orthorhombic Mn4GaAl3 (space group Pmmm, orthorhombic), moments aligned ferromagnetically by DFT (r2SCAN) -> lattice parameter along the a axis 3.683 Å, b-axis lattice constant 3.817 Å, c 7.645 Å, density 5.723 g/cm^3, average nearest-neighbor distance ⟨d_NN⟩ 2.650 Å
Cu3Au-type PtCu3 by DFT (r2SCAN) -> lattice parameter along the a axis 3.685 Å, density 12.80 g/cm^3, average nearest-neighbor distance ⟨d_NN⟩ 2.605 Å, shortest Pt–neighbor distance in the first coordination shell 2.605 Å, distance from Pt to its farthest first-shell neighbor 2.605 Å; vs measured: a = 3.68 Å (cP4)
Bi2GeO5 (space group Cmc21), +1.5% biaxial strain in the (001) plane by DFT (r2SCAN) -> lattice parameter along the a axis 15.97 Å, b-axis lattice constant 5.604 Å, c 5.365 Å, density 7.894 g/cm^3, average nearest-neighbor distance ⟨d_NN⟩ 1.964 Å, shortest Ge–neighbor distance in the first coordination shell 1.742 Å; vs measured: Bi2GeO5 (Cmc21): a = 15.667, b = 5.493, c = 5.376 Å (diffraction, on the paper's own axes)
tetragonal Ga4AlAs5 (space group I-4, tetragonal), +1% equibiaxial strain in (001) by DFT (r2SCAN) -> lattice parameter along the a axis 9.054 Å, c 5.619 Å, density 4.906 g/cm^3, average nearest-neighbor distance ⟨d_NN⟩ 2.463 Å, shortest Al–neighbor distance in the first coordination shell 2.463 Å, distance from Al to its farthest first-shell neighbor 2.463 Å
hexagonal Sc3TiO2 (space group P6_3/mmc, hexagonal), external pressure of 6 GPa by DFT (r2SCAN) -> lattice parameter along the a axis 3.104 Å, c 19.91 Å, density 4.293 g/cm^3, average nearest-neighbor distance ⟨d_NN⟩ 2.336 Å, ⟨d_NN⟩ (O site, 6-fold coordination) 2.229 Å
orthorhombic Al8SiCN4S2 (space group Amm2, orthorhombic) by DFT (r2SCAN) -> lattice parameter along the a axis 6.830 Å, b-axis lattice constant 6.759 Å, c 9.540 Å, density 2.837 g/cm^3, average nearest-neighbor distance ⟨d_NN⟩ 2.009 Å, shortest Si–neighbor distance in the first coordination shell 2.270 Å
tetragonal SrLa2FeO5 (space group I4/mcm, tetragonal) by PBE+U -> lattice parameter along the a axis 6.875 Å, c 11.75 Å
monoclinic Ba2MnP2O8 (space group C2/m, monoclinic) by hybrid DFT (HSE06) -> lattice parameter along the a axis 12.21 Å, b-axis lattice constant 5.292 Å, c 6.893 Å, density 4.008 g/cm^3, average nearest-neighbor distance ⟨d_NN⟩ 1.753 Å, lattice angle β of the conventional cell 104.8 °
Pb3Si13 (space group R3m), -1.5% uniaxial strain along [0001] by DFT (r2SCAN) -> lattice parameter along the a axis 4.034 Å, c 78.47 Å, density 4.445 g/cm^3, average nearest-neighbor distance ⟨d_NN⟩ 2.390 Å, shortest Pb–neighbor distance in the first coordination shell 2.555 Å, distance from Pb to its farthest first-shell neighbor 2.636 Å
monoclinic C8H7Cl4N2O2 (space group P2_1/m, monoclinic) by r2SCAN+D3(BJ) -> lattice parameter along the a axis 3.759 Å, b-axis lattice constant 16.48 Å, c 8.801 Å, density 1.891 g/cm^3, average nearest-neighbor distance ⟨d_NN⟩ 1.269 Å, lattice angle β of the conventional cell 100.8 °; vs measured: a = 3.793, b = 16.716, c = 8.855 Å (single crystal, 100 K, single-crystal X-ray diffraction, on the paper's own axes)
trigonal PbGe3C2 (space group P3m1, trigonal), -1.5% equibiaxial strain in (11-20) by DFT (r2SCAN) -> lattice parameter along the a axis 3.641 Å, c 9.042 Å, density 7.101 g/cm^3, average nearest-neighbor distance ⟨d_NN⟩ 2.043 Å, shortest Ge–neighbor distance in the first coordination shell 1.936 Å, distance from Ge to its farthest first-shell neighbor 2.200 Å
CaRuO4 (space group I41/amd) by DFT (r2SCAN) -> lattice parameter along the a axis 7.377 Å, c 6.527 Å, density 3.837 g/cm^3, average nearest-neighbor distance ⟨d_NN⟩ 1.872 Å, shortest Ru–neighbor distance in the first coordination shell 1.771 Å, distance from Ru to its farthest first-shell neighbor 1.771 Å
monoclinic CoPd2NiSi4 (space group Pm, monoclinic) by DFT (r2SCAN) -> lattice parameter along the a axis 7.983 Å, b-axis lattice constant 3.326 Å, c 8.022 Å, density 6.936 g/cm^3, average nearest-neighbor distance ⟨d_NN⟩ 2.322 Å, lattice angle β of the conventional cell 95.41 °
rhombohedral InGa6P3As4 (space group R3m, rhombohedral), +2% equibiaxial strain in (0001) by DFT (r2SCAN) -> lattice parameter along the a axis 4.067 Å, c 67.85 Å, density 4.745 g/cm^3, average nearest-neighbor distance ⟨d_NN⟩ 2.421 Å, shortest P–neighbor distance in the first coordination shell 2.353 Å, distance from P to its farthest first-shell neighbor 2.519 Å
orthorhombic Ti3Co2Cu2Al (space group Pmm2, orthorhombic) by DFT (PBEsol) -> lattice parameter along the a axis 4.193 Å, b-axis lattice constant 4.287 Å, c 5.878 Å, density 6.531 g/cm^3, average nearest-neighbor distance ⟨d_NN⟩ 2.418 Å
trigonal Ga2NSb (space group P3m1, trigonal) by DFT (PBEsol) -> lattice parameter along the a axis 3.545 Å, c 6.830 Å, density 6.148 g/cm^3, average nearest-neighbor distance ⟨d_NN⟩ 2.154 Å, shortest N–neighbor distance in the first coordination shell 1.949 Å, distance from N to its farthest first-shell neighbor 2.099 Å
Co2Pt5Ni3 (space group C2/m), +0.8% biaxial strain in the (001) plane by DFT (PBEsol) -> lattice parameter along the a axis 8.211 Å, b-axis lattice constant 3.811 Å, c 8.310 Å, density 16.22 g/cm^3, average nearest-neighbor distance ⟨d_NN⟩ 2.596 Å, shortest Pt–neighbor distance in the first coordination shell 2.594 Å
rhombohedral InAl6P7 (space group R3m, rhombohedral) by hybrid DFT (HSE06) -> lattice parameter along the a axis 3.909 Å, c 67.12 Å, density 2.767 g/cm^3, average nearest-neighbor distance ⟨d_NN⟩ 2.375 Å, shortest Al–neighbor distance in the first coordination shell 2.351 Å, distance from Al to its farthest first-shell neighbor 2.386 Å
triclinic C7H5Br2NO2 (space group P-1, triclinic), external pressure of 4.5 GPa by HSE06+D3 -> lattice parameter along the a axis 4.038 Å, b-axis lattice constant 8.325 Å, c 11.01 Å, density 2.834 g/cm^3, average nearest-neighbor distance ⟨d_NN⟩ 1.232 Å, shortest N–neighbor distance in the first coordination shell 1.276 Å; vs measured: C7H5Br2NO2 (P-1): a = 4.259, b = 8.674, c = 12.083 Å (single crystal, 293 K, single-crystal X-ray diffraction, on the paper's own axes)
hexagonal CaNi3Si2 (space group P6/mmm, hexagonal) by DFT (r2SCAN) -> lattice parameter along the a axis 5.177 Å, c 3.571 Å, density 5.455 g/cm^3, average nearest-neighbor distance ⟨d_NN⟩ 2.439 Å, shortest Ni–neighbor distance in the first coordination shell 2.329 Å, distance from Ni to its farthest first-shell neighbor 2.589 Å
orthorhombic MnFeCo2Ni4 (space group Pmm2, orthorhombic), -3% equibiaxial strain in (001) by DFT (r2SCAN) -> lattice parameter along the a axis 3.405 Å, b-axis lattice constant 3.460 Å, c 7.386 Å, density 8.844 g/cm^3, average nearest-neighbor distance ⟨d_NN⟩ 2.427 Å, shortest Mn–neighbor distance in the first coordination shell 2.427 Å
cubic La3RuSn (space group Pm-3m, cubic), external pressure of 1 GPa by DFT (r2SCAN) -> lattice parameter along the a axis 5.401 Å, density 6.709 g/cm^3, average nearest-neighbor distance ⟨d_NN⟩ 2.924 Å, shortest Ru–neighbor distance in the first coordination shell 2.700 Å, distance from Ru to its farthest first-shell neighbor 2.700 Å, ΔV/V -1.698 %
SrMoS4 (space group I41/amd), +3% biaxial strain in the (001) plane by hybrid DFT (HSE06) -> lattice parameter along the a axis 9.895 Å, c 7.543 Å, density 2.804 g/cm^3, average nearest-neighbor distance ⟨d_NN⟩ 2.318 Å, shortest Mo–neighbor distance in the first coordination shell 2.173 Å, distance from Mo to its farthest first-shell neighbor 2.173 Å
tetragonal In4GaN5 (space group I-4, tetragonal), -1.2% equibiaxial strain in (001) by DFT (r2SCAN) -> lattice parameter along the a axis 7.640 Å, c 4.976 Å, density 6.849 g/cm^3, average nearest-neighbor distance ⟨d_NN⟩ 2.051 Å, shortest N–neighbor distance in the first coordination shell 1.958 Å, distance from N to its farthest first-shell neighbor 2.163 Å
tetragonal GeBr4 (germanium tetrabromide) (space group I-42m, tetragonal), external pressure of 6 GPa by HSE06+D3 -> lattice parameter along the a axis 5.069 Å, c 10.14 Å, density 5.002 g/cm^3, average nearest-neighbor distance ⟨d_NN⟩ 2.254 Å, shortest Br–neighbor distance in the first coordination shell 2.254 Å, distance from Br to its farthest first-shell neighbor 2.254 Å
hexagonal YFe3Ni2 (space group P6/mmm, hexagonal) by DFT (PBEsol) -> lattice parameter along the a axis 4.814 Å, c 4.043 Å, density 7.649 g/cm^3, average nearest-neighbor distance ⟨d_NN⟩ 2.485 Å
CuZr (space group Pm-3m) by DFT (PBEsol) -> lattice parameter along the a axis 3.227 Å, density 7.650 g/cm^3, average nearest-neighbor distance ⟨d_NN⟩ 2.794 Å; vs measured: a = 3.262 Å (experimental value quoted from Pearson's handbook); CuZr (amorphous): density = 7.3 g/cm³ (melt-spun metallic glass ribbon)
vanadium dioxide(R), under uniaxial strain of +0.75% in the [110] direction by DFT (r2SCAN) -> lattice parameter along the a axis 4.562 Å, c 2.829 Å, density 4.677 g/cm^3, average nearest-neighbor distance ⟨d_NN⟩ 1.914 Å, shortest O–neighbor distance in the first coordination shell 1.911 Å, distance from O to its farthest first-shell neighbor 1.945 Å; vs measured: unstrained VO2 (tetragonal VO2(R), P42/mnm): a = 4.554, c = 2.856 Å (above the 68 C transition); unstrained VO2 (tetragonal, P42/mnm): density = 4.65 g/cm³ (theoretical density)
monoclinic LaIn2BiSe4 (space group P2/m, monoclinic), -1.2% equibiaxial strain in (010) by DFT (r2SCAN) -> lattice parameter along the a axis 7.396 Å, b-axis lattice constant 4.364 Å, c 7.865 Å, density 6.159 g/cm^3, average nearest-neighbor distance ⟨d_NN⟩ 3.043 Å, shortest In–neighbor distance in the first coordination shell 3.202 Å
monoclinic MoPO5 (space group C2/c, monoclinic), external pressure of 6 GPa by DFT (r2SCAN) -> lattice parameter along the a axis 7.410 Å, b-axis lattice constant 6.823 Å, c 7.252 Å, density 4.350 g/cm^3, average nearest-neighbor distance ⟨d_NN⟩ 1.621 Å, shortest P–neighbor distance in the first coordination shell 1.516 Å; vs measured: MoPO5 (P4/n) at ambient pressure: density = 4.06 g/cm³ (single crystal, directly measured density)
triclinic SnC2N2S2 (space group P-1, triclinic) by r2SCAN+rVV10 -> lattice parameter along the a axis 4.788 Å, b-axis lattice constant 5.681 Å, c 10.23 Å, density 2.880 g/cm^3, average nearest-neighbor distance ⟨d_NN⟩ 1.446 Å; vs measured: a = 4.879, b = 5.669, c = 10.184 Å (single crystal, 143 K, single-crystal X-ray diffraction, on the paper's own axes)
orthorhombic Cu2ZnSiTe2Se2 (space group Fmm2, orthorhombic), external pressure of 8 GPa by DFT (r2SCAN) -> lattice parameter along the a axis 7.967 Å, b-axis lattice constant 7.811 Å, c 11.08 Å, density 6.106 g/cm^3, average nearest-neighbor distance ⟨d_NN⟩ 2.358 Å, ⟨d_NN⟩ (Te site, 4-fold coordination) 2.484 Å